Simulation summary

Crystal	Space group	Case	Functional	Remark	Result	observed
ScI3	-	Y-for-Sc substitution (Y_Sc) in a sheet, 1 in 8	PBEsol	-	calculated largest energy gap near the Fermi level 2.132 eV; calculated occupied-unoccupied gap 2.132 eV	-
Zn3Ta2O8	C2/c, no. 15	H-for-O substitution (H_O) (site 3 of 4), 1 in 16	PBEsol	-	calculated largest energy gap near the Fermi level 3.092 eV; calculated occupied-unoccupied gap 0.233 eV	undoped Zn3Ta2O8 (C2/c): band gap 4.5 eV (powder, UV-Vis diffuse reflectance)
Sr2CuCrO3S	P4/nmm, no. 129	Ni-for-Cu substitution (Ni_Cu), 25% Ni	HSEsol	doubtful: the run may have ended in a false, metastable or unconverged electronic or spin state	calculated largest energy gap near the Fermi level 1.011 eV; calculated occupied-unoccupied gap 0.000 eV	-
Ga3Al2B3P8	P222	neutral B-on-Al antisite, 32-atom cell	HSE06	-	calculated largest energy gap near the Fermi level 1.624 eV; calculated occupied-unoccupied gap 1.624 eV	-
RbFeS2	C2/m	-	HSE06	-	calculated largest energy gap near the Fermi level 2.544 eV; calculated occupied-unoccupied gap 2.544 eV; maximum site-projected spin moment 3.438 μ_B	RbFeS2 (C2/c): ordered moment 1.83 μB (for Fe, moment slightly tilted from chain axis)
1T-PtS2	-	-	HSE06	-	calculated largest energy gap near the Fermi level 1.360 eV; calculated occupied-unoccupied gap 1.360 eV	band gap 0.95 eV (layer-type structure)
K2ThAu2Te4	C2/m, no. 12	neutral antisite Au on the Th sublattice (Au_Th), 36-atom cell	HSE06	-	calculated largest energy gap near the Fermi level 0.789 eV; calculated occupied-unoccupied gap 0.000 eV	-
AgAlO2	Pna2_1, no. 33	P-for-Al substitution (P_Al), 1 in 8	DD-r2SCANH	-	calculated largest energy gap near the Fermi level 2.211 eV; calculated occupied-unoccupied gap 0.000 eV	undoped AgAlO2 (Pna21): band gap 2.83 eV
Cs2Ga3	Fmmm, no. 69	neutral F interstitial defect (F_i), 30-atom cell	r2SCAN	-	calculated largest energy gap near the Fermi level 0.323 eV; calculated occupied-unoccupied gap 0.000 eV	-
La5GaTe8	I-4, no. 82	neutral La vacancy (V_La) (site 2 of 2), 28-atom cell	r2SCAN	-	calculated largest energy gap near the Fermi level 0.236 eV; calculated occupied-unoccupied gap 0.000 eV	-
Ba2BiTaO6	C2/m	Sr substituting for Ba, 1 in 8	HSE06	-	calculated largest energy gap near the Fermi level 3.712 eV; calculated occupied-unoccupied gap 3.712 eV	Ba2BiTaO6 (R-3): band gap 3.2 eV (film, 40 nm, optical absorption)
Bi3AsS6	Cmc21	Se substituting for S (next to 1 As and 3 Bi), 1 in 24	r2SCAN0	-	calculated largest energy gap near the Fermi level 2.817 eV; calculated occupied-unoccupied gap 2.817 eV	-